Calculated properties

crystalline borazine (BNH$_2$) (under 1 GPa) was studied in r²SCAN+D3(BJ), where its change in volume equals -7.658 %.

TaPtSi (space group F-43m) was studied in HSE03 (remark: doubtful: it includes the strain energy of another functional's geometry), where its energy relative to the Pnma structure equals 441.7 meV/atom.

Within r2SCAN, AlIn$_5$As$_4$Sb$_2$ (space group P3m1) is found to have a bulk modulus of 54 GPa.

Within HSE03, Ta$_2$PbKO$_6$ (space group Fm$\bar{3}$m) is found to have a density of states within about 0.2 eV of the Fermi level of 0.202 states/eV per atom.

Within optB86b-vdW, CoKF$_3$ (space group P4/mmm) is found to have a magnetic moment of 0.00 μB per atom.

Within HSE06, Ga$_4$AuAgPt$_2$ (space group Pm) (ε$_{biax}$ = +2% in the (010) plane) (remark: doubtful) is found to have an energy relative to the unstrained cell of 4.739 meV/atom.

PbTlBr$_3$ (space group I4/mcm) was studied in PET-OMAD-S (machine-learned potential), where its volume equals 36.6 Å³ per atom.

Within rev-vdW-DF2, Ti$_4$TaS$_7$Se$_3$ (space group P3m1) is found to have a volume of 19.6 Å³ per atom.

cubic MnCsCl$_3$ (ε$_{biax}$ = -1.5% in the (001) plane) was studied in PET-OMat-S (machine-learned potential), where its volume equals 26.9 Å³ per atom. In the lab, unstrained MnCsCl3 (R3m) shows a volume of 28.11 Å³/atom (diffraction).

Mo2VReS8 (space group Imm2) was studied in r²SCAN+D3(BJ), where its formation energy equals -1.01 eV per atom.

YNiIn5 (space group P4/mmm) was studied in rSCAN, where its density of states within about 0.2 eV of the Fermi level equals 0.434 states/eV per atom.

Ga$_5$BP$_4$Sb$_2$ (space group Pmm2) was studied in PET-OMat-S (machine-learned potential), where its volume equals 21.7 Å³ per atom.